Compound	Symmetry	System	Functional	Result	observed
NbW2S6	-	sheet, +2% biaxial strain in its plane	MACE-MPA-0 (machine-learned potential)	energy relative to the unstrained cell 10.65 meV/atom; mean in-plane stress, positive in tension 2.679 N/m	-
InGaN2	P3m1	-	HSE06@PBE	calculated smallest direct gap 1.358 eV	In0.5Ga0.5N (alloy, wurtzite, P63mc): band gap 1.75 eV (film, 295 K, optical absorption)